First-principles data

Crystal & Space group & Case & Method & Remark & Result & experiment \\
\hline
monoclinic Rb2Zn3O4 & C2/c, monoclinic & neutral Rb vacancy defect, calculated in a cell of 36 atoms & r²SCAN & doubtful: the moment doesn't fit the electron count, so bands are partly filled on this k-mesh & calculated widest gap near the Fermi level 2.053 eV; calculated gap between filled and empty levels 0.000 eV & - \\
orthorhombic CsGdZnTe3 & Cmcm, orthorhombic & neutral Gd vacancy defect, calculated in a cell of 36 atoms & r2SCAN0 & doubtful: the k-mesh, or the interpolation on it, may be too coarse & calculated widest gap near the Fermi level 1.683 eV & CsGdZnTe3 (Cmcm): optical gap 2.13 eV (at an unstated temperature, by optical absorption, on a single crystal) \\
perovskite CaSnO3 & - & - & DD-r2SCANH & - & calculated widest gap near the Fermi level 5.390 eV; calculated gap between filled and empty levels 5.390 eV & band gap 4.4 eV (orthorhombic perovskite) \\
trigonal CdZn2Se2Te & P3m1, trigonal & neutral Cd vacancy defect, calculated in a cell of 24 atoms & HSE & - & calculated widest gap near the Fermi level 1.696 eV; calculated gap between filled and empty levels 0.000 eV & - \\
antifluorite Mg2C & - & Sn substituting for Mg, substitution level 1/32 & GGA-PBEsol & doubtful: the moment doesn't fit the electron count, so bands are partly filled on this k-mesh & calculated widest gap near the Fermi level 0.617 eV; calculated gap between filled and empty levels 0.000 eV & - \\
monoclinic HgO & C2/c, monoclinic & neutral Hg vacancy defect, calculated in a cell of 36 atoms & rVV10 & doubtful & calculated widest gap near the Fermi level 0.575 eV & undoped HgO (Pnma): band gap 2.2 eV (at an unstated temperature) \\
orthorhombic K2CuP & Cmcm, orthorhombic & Ag substituting for Cu, substitution level 1/8 & HSE & - & calculated widest gap near the Fermi level 1.875 eV; calculated gap between filled and empty levels 1.875 eV & - \\
monoclinic Bi3SbS2Te4 & Pm, monoclinic & - & SCAN & - & calculated widest gap near the Fermi level 0.383 eV; calculated gap between filled and empty levels 0.383 eV & - \\
Ba3HfTi2O9 & P-3m1 & Sb substituting for Ti, 1 in 6 & HSE & - & calculated widest gap near the Fermi level 3.652 eV; calculated gap between filled and empty levels 0.000 eV; net spin moment of the cell 1 μB; largest spin moment on one atom 0.235 μB & - \\
ZrTiGe2O8 & Cm & neutral O vacancy (site 1 of 8), 36-atom cell & DD-RSH-CAM & - & calculated widest gap near the Fermi level 4.066 eV; calculated gap between filled and empty levels 4.066 eV & - \\
monoclinic MgCd2Zn3O6 & Pm, monoclinic & - & DFT-LDA & - & calculated widest gap near the Fermi level 0.264 eV; calculated gap between filled and empty levels 0.264 eV & - \\
orthorhombic PbGaBO4 & Pnma, orthorhombic & Si substituting for Ga, substitution level 1/4 & HSE & - & calculated widest gap near the Fermi level 3.134 eV; calculated gap between filled and empty levels 0.000 eV & - \\
monoclinic SnGeO3 & P21/c, monoclinic & Si substituting for Ge, substitution level 1/8 & HSE & - & calculated widest gap near the Fermi level 2.898 eV; calculated gap between filled and empty levels 2.898 eV & - \\
pseudobrookite-type Al2TiO5 & - & Zn substituting for Ti, substitution level 1/6 & HSE & doubtful: the moment doesn't fit the electron count, so bands are partly filled on this k-mesh & calculated widest gap near the Fermi level 3.358 eV; calculated gap between filled and empty levels 0.000 eV; net spin moment of the cell 1 μB; largest spin moment on one atom 0.204 μB & - \\
Hg2SnGeAs4 & I-4 & - & revM11 & doubtful & calculated widest gap near the Fermi level 1.175 eV; calculated gap between filled and empty levels 1.175 eV & - \\
AgAlTe2 & I-42d & Ni substituting for Ag, 1 in 8 & DD-r2SCANH & - & calculated widest gap near the Fermi level 2.257 eV; calculated gap between filled and empty levels 2.257 eV; net spin moment of the cell 1 μB; largest spin moment on one atom 0.938 μB & undoped AgAlTe2 (I-42d): band gap 2.35 eV \\
orthorhombic Ta2O5 & Pmmn, orthorhombic & - & SCAN+rVV10 & - & calculated widest gap near the Fermi level 2.693 eV; calculated gap between filled and empty levels 2.693 eV & Ta2O5 (phase not stated): band gap 4.0 eV (approximate) \\
orthorhombic Sc2S3 & Fddd, orthorhombic & - & r2SCAN+rVV10 & - & calculated widest gap near the Fermi level 1.302 eV; calculated gap between filled and empty levels 1.302 eV & band gap 2.8 eV \\
CuZn2WO6 & P1 & neutral O vacancy (site 5 of 6), 30-atom cell & r²SCAN & - & calculated widest gap near the Fermi level 0.708 eV; calculated gap between filled and empty levels 0.000 eV & - \\
trigonal TlNiGaF6 & P312, trigonal & neutral O interstitial, calculated in a cell of 27 atoms & DD-r2SCANH & - & calculated widest gap near the Fermi level 8.112 eV; calculated gap between filled and empty levels 8.112 eV; net spin moment of the cell 6 μB; largest spin moment on one atom 1.851 μB & - \\
ilmenite-type ZnSnO3 & - & Pt substituting for Zn, substitution level 1/8 & HSE & - & calculated widest gap near the Fermi level 1.355 eV; calculated gap between filled and empty levels 1.355 eV & undoped ZnSnO3 (R-3): optical gap 3.7 eV (at an unstated temperature, by optical absorption) \\
RuGaF6 & R-3 & neutral Li interstitial, 32-atom cell & HSE & doubtful & calculated widest gap near the Fermi level 1.334 eV & - \\
LaCu2BiO2Se2 & P4mm & Sb substituting for Bi, 1 in 4 & M11 & - & calculated widest gap near the Fermi level 5.591 eV; calculated gap between filled and empty levels 5.591 eV & - \\
monoclinic RbTlCdSe2 & C2/m, monoclinic & Pb substituting for Tl, doped with 25% lead & HSE & - & calculated widest gap near the Fermi level 1.682 eV; calculated gap between filled and empty levels 0.000 eV & - \\